Calculated properties

Crystal  Symmetry  Case  Functional  Average volume per atom [Å³/atom]  experimental value
NaAg2  Fd-3m  under an applied pressure of 2.5 GPa  MACE-MPA-0 (machine-learned potential)  20.8  NaAg2 (Fd-3m) at ambient pressure: volume = 20.72 Å³/atom (diffraction)
NaCdHBr2  Pmmm  under an applied pressure of 5 GPa  LDA  19.0  -
TmPrFe10  Pmmm  -  PBE  14.5  -
ordered Ga0.5Al0.5P  P-4m2  +1.2% equibiaxial strain in (110)  GFN1-xTB (tight binding)  22.2  -
Cr3Si-type Nb3Sb  -  +0.8% equibiaxial strain in (001)  SevenNet-l3i5 (machine-learned potential)  18.9  unstrained Nb3Sb (Pm-3n): volume = 18.19 Å³/atom (diffraction)
Y2Ru3Ni  R-3m  +3% biaxial strain in the (11-20) plane  PET-OMAD-S (machine-learned potential)  17.0  -
Sn3Si3P8  P-6  -  PBEsol  24.6  -
NiAs-type MoN  P63/mmc  +0.5% equibiaxial strain in (0001)  PET-OMAD-S (machine-learned potential)  9.8  unstrained MoN (P63mc): volume = 10.01 Å³/atom (diffraction)
cubic CaTiO3  Pm-3m  -  PBE  11.7  CaTiO3 (Pnma): volume = 11.17 Å³/atom (298 K, diffraction)
ZnSeO4  F-43m  -  SevenNet-0 (machine-learned potential)  17.9  -
KPbBr3  Pm-3m  at 2 GPa  PBE  38.7  -
InGa5P3As3  Cm  -  r2SCAN  22.5  -
Al8P2As3Sb3  P3m1  -  r2SCAN  24.6  -
ordered Sn0.2Si0.8C  I-4  -  GFN1-xTB (tight binding)  11.6  -
Mg2ZnO3  P-3m1  +1.6% uniaxial strain parallel to [0001]  r2SCAN  9.5  -
AlIn5As6  Cm  +1% uniaxial strain along [010]  PBE+D3(BJ)  27.8  -